Computed values

gamma-Ge3N4 [Fd-3m, no. 227], P = 2.5 GPa
functional: r2SCAN
atomic volume: 9.8 Å3/atom

rhombohedral Sn2Si7C [R3m, no. 160], ε_biax = -0.75% in the (0001) plane
functional: PBEsol
atomic volume: 20.2 Å3/atom

tetragonal LiBiTi2O6 [P4mm, no. 99]
functional: PBEsol
reciprocal of the direction-averaged inverse hole effective mass: 0.531 mₑ

orthorhombic Hf2CrN [Immm, no. 71], fixed Hf2TiN cell
functional: PBEsol
total magnetic moment per atom: 0.45 μB per atom

CuPt-type InAlP2, ε_biax = -3% in the (0001) plane
functional: PBEsol+D3
calculated minimum direct band gap: 1.412 eV
lab value: In0.5Al0.5P (zincblende random alloy, F-43m): smallest direct gap 2.6 eV (film, low-temperature optical absorption)

orthorhombic Ag2CdHfSe2Te2 [Fmm2, no. 42]
functional: HSE06
atomic volume: 31.0 Å3/atom

tetragonal TlPd5As [P4/mmm, no. 123]
functional: LDA
D(E) averaged from about 0.2 eV below to about 0.2 eV above EF: 0.159 states/eV per atom

CdAlSbTe [R3m]
functional: GW (G0W0@r2SCAN)
calculated electronic band gap: 1.92 eV

tetragonal V3W2 [I4/mmm, no. 139]
functional: HSE06
E_f: -0.07 eV atom⁻¹

rhombohedral Hg5S4Te [R3m, no. 160]
functional: Stillinger-Weber (force field)
atomic volume: 26.6 Å3/atom

rhombohedral MgZn3Si2S8 [R-3m, no. 166]
functional: r2SCAN
remark: doubtful
static k value: 18.2

MoIr [P4/mmm]
functional: PBEsol
remark: without LO-TO splitting
ω_max(Γ): 169 cm^-1